DFT results

At the LDA level, Cs₂SnI₆ (cesium hexaiodostannate(IV)) (space group Fm-3m, cubic) shows a mean atomic volume of 39.9 Å³ per atom. In experiments on it, the volume is 43.67 Å³/atom (293 K, diffraction).
At the HSE06@PBE level, the indium gallium aluminum nitride InGa₃Al₂N₆ (space group P3m1, trigonal) (+2% equibiaxial strain in (11-20), other strain components zero) shows a calculated minimum vertical band gap of 1.943 eV.
According to PBE, Si₄GeC₃ (space group P-43m, cubic) (uniaxially strained by -0.5% along [111]) has a lattice parameter a of 4.691 angstrom, a calculated density of 3.555 g cm⁻³, a nearest-neighbor distance averaged over all atoms of 2.004 angstrom, a minimum distance from Ge to its nearest neighbors of 2.221 angstrom, a d_max from Ge to its first coordination shell of 2.223 angstrom and an average Poisson strain of 0.091 %.
According to AM05, ordered HgS₀.₂₅Se₀.₇₅ (space group P3m1, trigonal) (ε_biax = -1.2% in the (0001) plane) has a strain energy of 2.531 meV/atom and a mean in-plane normal stress in the tension-positive convention of -1.227 GPa.
At the LDA level, CrSe2 (space group P63/mmc) (+2% biaxial strain in the (0001) plane) shows a lowest zone-centre optic mode frequency (negative when imaginary) of 26.48 cm^-1.
According to WC, MnFePt3Ni3 (space group P-4m2) (on the lattice of MnFeCo3Ni3) has a calculated band gap of 0.00 eV.
At the PBEsol level, Sn2SbNbO6 (space group Amm2) shows a mean atomic volume of 16.4 Å³ per atom.
At the PBE level, PtIrGeSi (space group Pm, monoclinic) (ε_biax = +0.5% in the (010) plane) shows a d_max from Ge to its first coordination shell of 2.955 angstrom and a strain perpendicular to the (010) plane of -0.512 %.
According to LDA, the zirconium beryllium silicide ZrBeSi (space group P6₃/mmc, hexagonal) (ε_biax = -2% in the (11-20) plane) has a mean in-plane normal stress in the tension-positive convention of -7.578 GPa.
At the WC level, Sb (elemental antimony) (space group Pm-3m, cubic) (at a pressure of 0.5 GPa) shows a calculated band gap of 0.00 eV. In the lab, Sb (amorphous) at ambient pressure shows a band gap of 0.1 eV.
According to PBEsol, GaBP₂ (space group P-4m2, tetragonal) (at a pressure of 15 GPa) has a mean atomic volume of 13.9 Å³ per atom.
At the MS2 level, ordered ReS₀.₅SeTe₀.₅ (space group P3m1, trigonal) shows a total magnetic moment per atom of 0.08 μB per atom.
According to SevenNet-l3i5 (machine-learned potential), ordered Cd₀.₂₅Zn₀.₇₅S₀.₂₅Se₀.₇₅ (space group R3m, rhombohedral) has an incompressibility of 56 GPa.
According to r2SCAN+D3(BJ), GeBr₄ (germanium(IV) bromide) (space group P-43m, cubic) (ε_biax = +1.5% in the (001) plane) has a strain energy of 0.358 meV/atom and a mean in-plane normal stress in the tension-positive convention of 0.149 GPa.
According to PET-OMat-S (machine-learned potential), intermetallic CoRu (space group P4/mmm, tetragonal) has a lowest zone-centre optic mode frequency (negative when imaginary) of 164.8 cm^-1.
According to PET-OMAD-S (machine-learned potential), ordered Mo₀.₅W₀.₅SSe (space group P3m1, trigonal) (remark: doubtful: it includes the strain energy of another functional's geometry) has a formation energy from the elements of -0.79 eV atom⁻¹.